Calculated properties

LuHg in Pm-3m, on the lattice of LuAu by DFT (PBE) → B0 111 GPa
K2Sn2Se5 in C2/c by SCAN → volume 30 Å³/atom
trigonal Au2BiInO4 (gold bismuth indium oxide) in P-3m1 by vdW-DF-cx (remark: doubtful: the gap is so narrow that the bands may be inverted) → hole effective mass (harmonic mean over directions) 1.512 m_0
SnHgSeTe in Pmm2, -2% uniaxial strain along [001] by WC → density of states N(E) averaged over approximately EF ± 0.2 eV 0.211 states/eV per atom, average vF 6.689 10⁵ m/s
rock-salt scandium mononitride in Fm-3m, lattice fixed to that of HfN by MACE-MPA-0 (machine-learned potential) (remark: without LO-TO splitting) → top zone-centre optical mode 278 cm^-1 [measured: ScN (Fm-3m): highest zone-centre phonon 340.7 cm⁻¹ (film, spectroscopic ellipsometry)]
orthorhombic BiSbSe2I2 in Pmn2_1 by PBE+D3(BJ) → lattice parameter along the a axis 4.152 Å, cell parameter along the b axis 8.634 Å, c-axis length 10.49 Å, ρ_calc 6.559 g/cm3, mean distance to the closest neighbouring atom 2.873 Å, minimum first-shell distance around Sb 2.641 Å
W2Mn3As4 in P63/mmc by DFT (PBE) → volume 17 Å³/atom
Ga3PAs2 in P3m1, P3m1 order with 17% unlike pairs by GFN1-xTB (tight binding) → total-energy difference E − E(ordered P63mc) 2.546 meV per atom
cubic cadmium selenide in F-43m, uniaxial strain ε = -3% along [001] by vdW-DF-C09 → elastic strain energy 1.448 meV per atom, uniaxial stress (+ tensile, − compressive) -0.566 GPa
monoclinic MoReS4 (molybdenum rhenium sulfide) in Cm by r2SCAN+rVV10 → density of states N(E) averaged over approximately EF ± 0.2 eV 0.441 states/eV per atom
zinc-blende GaAs in F-43m by PBEsol+D3 → calculated band-gap energy 0.5 eV [measured: band gap 1.4 eV (zincblende)]
MoB in I41/amd, -3.6% biaxial strain in the (110) plane by PET-OMAD-S (machine-learned potential) → elastic strain energy 57.22 meV per atom, half-trace of the in-plane stress tensor (compression negative) -27.31 GPa